* AgP2VS6, neutral vacancy on the S sublattice (site 1 of 3) in a sheet, 20-atom cell: rev-vdW-DF2+SOC (remark: not the ground state) work function 5.5 eV
* Nb4Mo3Cr (space group P4/mmm), (110) facet, 6.7 Å film: r2SCAN net moment 0.2 μB per atom
* Sr2Ti2Bi2OF2 (space group Fmmm): PBEsol (remark: doubtful: it relaxed to a cell whose proportions differ from the given one's by over 8%) density of states within about 0.4 eV of the Fermi level 0.339 states/eV per atom
* Ba2WO5 (space group Pnma), Ag substituting for W, 1 in 4: r2SCAN+rVV10 (remark: doubtful: it includes the strain energy of another functional's geometry) substitution energy 12.9 eV
* BaTaRhO6 (space group P312), (11-20) surface, 5.3 Å film: LDA (remark: doubtful: it includes the strain energy of another functional's geometry) surface energy 0.9 J/m²
* Sr2SiO4 (space group Fddd), (010) surface, 7.6 Å film: MACE-MPA-0 (machine-learned potential) surface energy 1.2 J/m²
* A15 Nb3Ir, substitutional Li on the Nb site, 1 in 24: MACE-MPA-0 (machine-learned potential) substitution energy 1.6 eV
* HfZrN2 (space group P-6m2), Pb substituting for Hf, 1 in 9: PBEsol density of states within about 0.4 eV of the Fermi level 0.261 states/eV per atom
* Mn2CoGe (space group P4/mmm), substitutional As on the Ge site, 1 in 8: PBEsol+DMFT largest lasting moment of a d shell in the paramagnet 2.408 μB, largest instantaneous moment of a d shell 2.884 μB
* CaZnAsCl (space group R-3m), two-dimensional structure, 1 layer: r2SCAN+D3(BJ) hole mass (harmonic mean over directions) 0.232 m_e
* CoI2O6 (space group P2_1), (100) facet, 10.8 Å film: PBEsol electron affinity 4.7 eV
* ZrTi2V3C6 (space group P-1), neutral vacancy on the Ti sublattice, 24-atom cell: r2SCAN density of states within about 0.4 eV of the Fermi level 0.318 states/eV per atom
* ZrIrPdAl (space group F-43m), (110) facet, 4.5 Å film: HSE06 calculated band gap 0.0 eV
* Ca4Bi2O (space group I4/mmm): PBEsol volume 26 Å³ per atom
* ZrSnS4 (space group Pmc2_1), two-dimensional structure, 1 layer: HSE06+D3 cleavage energy 0.2 J/m²
* ordered ZrSb0.5P0.5 (space group P6_3/mmc), (11-20) facet, 5.7 Å film: PBEsol (remark: doubtful) density of states within about 0.2 eV of the Fermi level 0.275 states/eV per atom
* K2NaCuF6 (space group Fm-3m): PBEsol+DMFT largest lasting moment of a d shell in the paramagnet 1.789 μB, largest instantaneous moment of a d shell 1.838 μB
* Ga4AlAsSb4 (space group Cm), neutral Ga vacancy (site 2 of 4), 30-atom cell: HSE06 calculated widest gap near the Fermi level 0.660 eV, calculated gap between filled and empty levels 0.000 eV
* AlGa3S4F4 (space group P3m1): SCAN calculated band gap 3.9 eV
* Ti2Pt2S6TeSe (space group P1): MACE-MPA-0+D3(BJ) (machine-learned potential) bulk modulus 47 GPa
* Y3Pd2Mg (space group P4/mmm): SevenNet-l3i5 (machine-learned potential) volume 24 Å³ per atom
* MnFe11Pt2Pd2 (space group Amm2), neutral Mn on the Pd site, 32-atom cell: PBEsol (remark: doubtful) density of states within about 0.4 eV of the Fermi level 1.202 states/eV per atom, spin polarisation near the Fermi level -27.20 %, net spin moment of the cell 61.18 μB, largest spin moment on one atom 3.231 μB
* Mg2LaAg (space group F-43m), neutral vacancy on the Mg sublattice (next to 4 Ag and 4 Mg), 64-atom cell, from the pure elements: PBEsol defect formation energy 1.6 eV
* BaMg6Zn4 (space group P-6m2), neutral Zn vacancy (9-fold site), 33-atom cell, from the pure elements: r2SCAN+SOC (remark: doubtful: it includes the strain energy of another functional's geometry) defect formation energy 1.0 eV
* β-WO3 (space group Pbcn), substitutional Ru on the W site, 1 in 8: HSE06 (remark: doubtful: the cell isn't fully relaxed) calculated widest gap near the Fermi level 1.528 eV, calculated gap between filled and empty levels 1.528 eV, net spin moment of the cell 2 μB, largest spin moment on one atom 0.884 μB [expt.: undoped WO3 (P21/c): band gap 2.8 eV (approximate)]
* MgRuGa2 (space group P2_1/c), (010) facet, 7.4 Å film: PBEsol calculated band gap 0.0 eV
* ordered Cd0.25Zn0.75Se (space group P-4m2), substitutional S on the Se site (next to 4 Zn), 1 in 16: r2SCAN50 calculated widest gap near the Fermi level 4.658 eV, calculated gap between filled and empty levels 4.658 eV [expt.: Cd0.25Zn0.75Se (alloy, F-43m): band gap 2.46 eV (film, 15 K, photoluminescence)]
* Ti3WGe4Si4 (space group P2), Ta substituting for Ti (next to 6 Ge, 4 Si, 2 Ti and 2 W), 1 in 6: r2SCAN+SOC density of states within about 0.4 eV of the Fermi level 0.373 states/eV per atom
* Ta5Nb2Co6 (space group R-3m): r2SCAN+rVV10 density of states within about 0.4 eV of the Fermi level 0.972 states/eV per atom
* YZnSn2 (space group P4/nmm): rVV10 density of states within about 0.2 eV of the Fermi level 0.416 states/eV per atom
* Li2BaSiSSe3 (space group Cm), substitutional Br on the Se site (site 1 of 2), 1 in 12: HSE06 substitution energy 1.2 eV
* gittinsite (CaZrSi2O7): r2SCAN+rVV10 calculated widest gap near the Fermi level 5.328 eV, calculated gap between filled and empty levels 5.328 eV